Calculated properties

formula, symmetry, system, theory, remark, result, experimental value
hexagonal diamond Sn, -, -, r2SCAN+rVV10, doubtful, N(E) within ~0.2 eV of EF 0.025 states/eV per atom, -
beta′-MgAg, -, (001) in-plane biaxial strain of +3%, DFT (LDA), -, ab-plane ρ × λ 9.115 10⁻¹⁶ Ω m²; ρλ figure of merit for c-axis transport 9.051 10⁻¹⁶ Ω m²; strain energy 8.647 meV/atom, -
RuWN, No. 129, -, DFT (PBEsol), -, theoretical density 14.58 g/cm^3; average nearest-neighbour interatomic distance 2.294 Å; lattice constant a 2.802 Å; unit-cell edge length c 8.672 Å; mean radius of the first coordination shell around the ruthenium site 2.661 Å, -
γ-TiAl, P4/mmm, +3% biaxial strain in the (001) plane, DFT (LDA), -, ab-plane ρ × λ 8.015 10⁻¹⁶ Ω m²; ρλ figure of merit for c-axis transport 11.14 10⁻¹⁶ Ω m², -
ZrAl3, Pm-3m, on the lattice of ZrIr3, DFT (PBEsol), -, stiffness matrix element C44 116.2 GPa; direction-averaged Drude plasma frequency 7.010 eV; orientationally averaged ρλ figure of merit 9.062 10⁻¹⁶ Ω m²; Poisson's ratio (Hill) 0.243; polycrystalline longitudinal elastic wave velocity vl 7.939 km s⁻¹; shear sound speed (polycrystalline) 4.627 km s⁻¹, unstrained ZrAl3 (I4/mmm): Poisson's ratio = 0.19 (single crystal)
InN, No. 36, -, DFT (PBEsol), -, lattice constant a 3.539 Å; b-axis lattice constant 6.128 Å; unit-cell edge length c 5.716 Å; theoretical density 6.902 g/cm^3; average nearest-neighbour interatomic distance 2.157 Å; average nearest-neighbor distance around In (CN = 4) 2.159 Å, InN (P63mc): density = 6.81 g/cm³ (298 K)
WMoAgAl5, No. 123, fixed WMoCuAl5 cell, DFT (PBEsol), -, theoretical bandgap 0.00 eV, -
NiPtAl, No. 107, -, DFT (PBEsol), -, stiffness matrix element C13 184.1 GPa; stiffness matrix element C33 241.7 GPa; stiffness matrix element C44 116.2 GPa; direction-averaged Drude plasma frequency 5.688 eV; ωp (basal plane) 5.615 eV; Drude plasma energy ħω_p along the c axis 5.833 eV, -